Calculated properties

DFT-PBEsol gives ordered MgS0.5Se0.5 (P3m1) a volume of 24.3 Å³ per atom.

PET-OMat-S (machine-learned potential) predicts that ordered RuGe0.25Si0.75 (R3) has a shear modulus (Hill average) of 82.79 GPa, a Young's modulus (Hill average) of 216.3 GPa, an elastic constant C11 of 318.7 GPa, an elastic constant C12 of 132.7 GPa, an elastic constant C13 of 110.0 GPa and an elastic constant C33 of 335.8 GPa.

MACE-MPA-0 (machine-learned potential) predicts that the indium aluminum tungsten oxide InAlWO6 (P-31c) (+1% biaxial strain in the (0001) plane) has an energy relative to the unstrained cell of 2.429 meV/atom and a mean in-plane stress, positive in tension of 3.365 GPa.

PBEsol on HSE06 bands + SOC predicts that Al2PAs (P3m1) has a hole mobility at 300 K (in the basal plane) of 327.0 cm²/(V s), a hole mobility at 300 K (along c) of 93.58 cm²/(V s), a hole mobility at 300 K (along the stress) of 93.58 cm²/(V s) and a hole mobility at 300 K (across the stress, on average) of 327.0 cm²/(V s).

optB86b-vdW+U gives the magnesium tantalum oxide Mg2Ta2O7 (C2/m) a volume of 13.7 Å³ per atom.

r²SCAN-L predicts that WVS3Se (P3m1) (+0.5% biaxial strain in the (0001) plane) has a magnetic moment of 0.15 μB per atom.

DFT-r2SCAN gives wurtzite MgTe (+1.5% shear strain between [11-20] and [0001]) (remark: without LO-TO splitting) a highest zone-center phonon of 266 cm⁻¹.

DFT-PBEsol gives sphalerite ZnTe (-2.4% uniaxial strain along [110]) a volume of 27.6 Å³ per atom. In the lab, unstrained ZnTe (F-43m) shows a volume of 28.22 Å³/atom (diffraction).

DFT-r2SCAN predicts that the titanium silicide Ti3Si5 (P-62m) has a density of 4.142 g/cm³, a mean distance to the nearest neighbour of 2.455 Å, a lattice constant a of 6.180 Å, a lattice constant c of 3.442 Å and a mean distance from the Ti site to its 10 nearest neighbours of 2.687 Å.

CHGNet 0.3.0 (machine-learned potential) gives intermetallic LiRh2In (Fm-3m) (remark: without LO-TO splitting) a highest zone-center phonon of 277 cm⁻¹.

DFT-r2SCAN predicts that ordered GaP0.8Sb0.2 (Imm2) has a lowest optical phonon at the zone centre (negative if imaginary) of 62.52 cm⁻¹, a mean lattice thermal conductivity at 300 K of 32.09 W/(m K) and a mean lattice thermal conductivity at 300 K with a single isotope of each element of 33.51 W/(m K).

PET-OMat-S+D3(BJ) (machine-learned potential) predicts that ZnGa2Se3S (Cm) has a volume of 22.8 Å³ per atom.

OFR2 predicts that intermetallic Hf2Zr3Rh (R-3m) has a volume of 20.9 Å³ per atom.

GFN1-xTB (tight binding) gives the copper silver bromide Cu3AgBr4 (P-43m) a hole mass (harmonic mean over directions) of 2.324 m_e, a shear modulus (Hill average) of 9.04 GPa, a Young's modulus (Hill average) of 25.51 GPa, a highest zone-centre vibration of the computed cell of 179.8 cm⁻¹, an energy of mixing from CuBr and AgBr in the F-43m structure of -8.311 meV/atom and a Poisson's ratio (Hill average) of 0.411.

LDA (VWN) gives TaW2CN2 (Amm2) a density of states within about 0.2 eV of the Fermi level of 0.336 states/eV per atom.

DFT-HSE06 predicts that the scandium yttrium nitride ScYN2 (Pmmn) has a computed band gap of 0.99 eV.

DFT (LDA) gives K4AuICl2 (P2/m) a computed band gap of 3.03 eV.

AM05 gives intermetallic Zn4Cu (I4/mmm) a computed band gap of 0.00 eV.

DFT-r2SCAN predicts that In3Se2S2 (C2/m) (-3% biaxial strain in the (001) plane) has a lowest optical phonon at the zone centre (negative if imaginary) of 61.90 cm⁻¹.

DFT-PBEsol gives Li2AgAuHfS4 (I222) (remark: without LO-TO splitting) a highest zone-center phonon of 388 cm⁻¹.

DFT-PBEsol predicts that Ti2VSi2Ge (Cmmm) has a volume of 14.0 Å³ per atom.

DFT-HSE06 gives the cesium rubidium iridium sulfide CsRb2Ir3S6 (Cm) (+2% biaxial strain in the (001) plane, other dimensions held) a computed smallest direct gap of 2.478 eV, an energy relative to the unstrained cell of 11.54 meV/atom and a mean in-plane stress, positive in tension of 4.125 GPa.

DFT-r2SCAN gives the cobalt boride CoB (Cmcm) a longest distance from B to its first shell of neighbours of 2.123 Å.

vdW-DF gives the lead oxide PbO (P63mc) (remark: without LO-TO splitting) a highest zone-center phonon of 434 cm⁻¹.

DFT-PBEsol predicts that ordered In0.5Ga0.5As0.25P0.5Sb0.25 (P2) (at 1 GPa) (remark: without LO-TO splitting) has a highest zone-center phonon of 318 cm⁻¹.

r²SCAN+rVV10 predicts that HfWN (P31m) has a density of states within about 0.2 eV of the Fermi level of 0.277 states/eV per atom.

DFT-PBEsol gives the barium tin oxide Ba2SnO4 (P21/m) (remark: doubtful) a hole mass (harmonic mean over directions) of 1.983 m_e.

PET-OMat-S (machine-learned potential) gives the magnesium scandium selenide MgScSe2 (R-3m) (remark: without LO-TO splitting) a highest zone-center phonon of 277 cm⁻¹.

rVV10 gives AgGaSSe (C2/m) a bulk modulus of 26 GPa.

DFT-r2SCAN gives AgSbTe (C2/m) (remark: without LO-TO splitting) a highest zone-center phonon of 175 cm⁻¹.

DFT (LDA) predicts that the silver copper germanide Ag2Cu3Ge (R-3m) has a volume of 13.4 Å³ per atom.

DFT-HSE06 predicts that chalcopyrite AgGaSe2 (I-42d) has a volume of 25.1 Å³ per atom. When it is measured, the volume is 24.42 Å³/atom (diffraction).